Crystal; Space group; Case; Method; Result; expt.
ordered Mg0.25Hg0.75S; Pm, #6; -; SevenNet-0+D3(BJ) (machine-learned potential); volume 25.1 Å³ per atom; -
AuAg; Fd-3m, #227; -; LDA; density of states within about 0.4 eV of the Fermi level 0.317 states/eV per atom; -
GaAs; -; pressurized to 4 GPa; GW (G0W0 from PBEsol); computed smallest direct gap 1.317 eV; GaAs (zincblende, F-43m) at ambient pressure: band gap = 1.43 eV
Ga2In3N4As; Imm2, #44; -; LDA; volume 15.5 Å³ per atom; -
K2TaNbO6; R3m; -; r2SCAN; electron effective mass 0.65 electron masses; -
TaWAs2; Pmm2, #25; -; optB88-vdW; volume 17.2 Å³ per atom; -
SrAsNO2; P4/mmm; -; MACE-MPA-0 (machine-learned potential); volume 11.9 Å³ per atom; -
cubic perovskite SrNbO3; Pm-3m, #221; -; PET-OMat-S (machine-learned potential); volume 13.7 Å³ per atom; SrNbO3 (Pnma): volume = 13.07 Å³/atom (diffraction)
AlFeP2S6; -; sheet, +2.4% uniaxial strain along the shortest lattice vector; PBEsol; "largest spin moment on one atom 2.684 μB; energy relative to the unstrained cell 3.676 meV/atom; uniaxial stress, positive in tension 1.728 N/m"; -
ZnSe; P4/nmm, #129; -; GW (G0W0 from LDA); computed band gap 2.49 eV; ZnSe (F-43m): band gap = 2.82 eV
Pb2RuNbO6; P4/mbm; -; PBE; "density of states within about 0.4 eV of the Fermi level 0.315 states/eV per atom; spin polarisation near the Fermi level -45.94 %; largest spin moment on one atom 0.757 μB; energy relative to the I4/m order 7.434 meV/atom"; -
VNiP; F-43m, #216; -; PBEsol; "elastic constant C12 159.0 GPa; elastic constant C44 44.41 GPa; largest spin moment on one atom 1.462 μB; Poisson's ratio (Hill average) 0.400; longitudinal speed of sound in a polycrystal 6.210 km/s; transverse speed of sound in a polycrystal 2.536 km/s"; -